1. Co4 Ge3 Nb2 Si1 Ta2 in #121: r²SCAN enthalpy of formation -0.5 eV/atom
2. Al8 Y1 Zr3 in #160: GGA-PBEsol average volume per atom 18 Å3/atom
3. Br1 Ga1 I2 in #12, at p = 1.5 GPa: HSE06+D3 longest center-to-vertex distance in the I coordination polyhedron 2.474 Å, volumetric strain -16.84 %
4. Ca1 O5 Ti2 in #5: HSE06 (remark: doubtful: the cell isn't fully relaxed) theoretical smallest valence-to-conduction band gap at the same k-point 4.457 eV
5. Fe6 Sb1 Si1 in #123: SOGGA11 enthalpy of formation -0.1 eV/atom
6. Pd3 Si1 in #221: HISS theoretical Eg 0.0 eV
7. Rh2CuAl in Fm-3m: LDA density of electronic states g(E) within roughly 0.2 eV on either side of the Fermi level 0.960 states/eV per atom, ⟨vF⟩ 3.544 10⁵ m/s
8. Pb1 Se1 Te1 Zn1 in #9: r²SCAN enthalpy of formation -0.5 eV/atom
9. Ga1 Na1 O4 Zn2 in #121, (110) in-plane biaxial strain of +1%: LDA average volume per atom 12 Å3/atom
10. Ca1 O2 Sr1 in #166, (11-20) in-plane biaxial strain of -3%: r²SCAN average volume per atom 15 Å3/atom
11. Pd2NiGa in P4/mmm: PET-OMat-S (machine-learned potential) average volume per atom 14 Å3/atom
12. Ba2 Ge1 Sn1 in #38, +2.25% biaxial strain in (001), no Poisson relaxation: r²SCAN lowest optical-branch frequency at the BZ center (negative for an imaginary mode) 62.75 cm-1
13. Ge1 K2 Mg1 Se4 in #121, (110) in-plane biaxial strain of +1.2%: r²SCAN (remark: without LO-TO splitting) highest-frequency Γ mode without LO–TO splitting 306 cm-1
14. Ag2ZnSnS4 in I-4, at 8 GPa: HSE06 average volume per atom 21 Å3/atom
15. Pb4GeSn3 in Amm2: r²SCAN+rVV10 average volume per atom 36 Å3/atom
16. FeN4 in P-1, -3% biaxial strain in the (001) plane: vdW-DF magnetization M 0.0 Bohr magnetons per atom
17. Al2 N1 P1 in #156, (0001) in-plane biaxial strain of +0.5%: r²SCAN theoretical Eg 0.3 eV
18. alpha-V2O5 in Pmmn, +3% biaxial strain in the (100) plane, other dimensions held: MS1 theoretical smallest valence-to-conduction band gap at the same k-point 2.431 eV; vs expt.: unstrained V2O5 (Pmmn): smallest direct gap 2.3 eV (powder, diffuse reflectance)
19. Se1 Sr6 Te5 in #12: r²SCAN static relative permittivity 11
20. CuAgIn2S4 in I-4: revPBE0 theoretical Eg 2.1 eV
21. Bi1 O4 Tl1 in #65: SevenNet-0 (machine-learned potential) (remark: doubtful: the cells may differ in a second way, such as a distortion that only some of them made, so their differences needn't come from the stated change) maximum phonon frequency at Γ (simulation cell) 568.0 cm-1
22. Au2 S2 Se1 Sn1 in #36: EV93 theoretical Eg 1.6 eV
23. B4N2PAs in R3m, -0.5% uniaxial strain along [0001]: GFN1-xTB (tight binding) theoretical smallest valence-to-conduction band gap at the same k-point 0.404 eV
24. Cu1 Hg2 In1 S4 in #8: HISS theoretical smallest valence-to-conduction band gap at the same k-point 1.224 eV, reciprocal of the direction-averaged inverse hole effective mass 0.415 m₀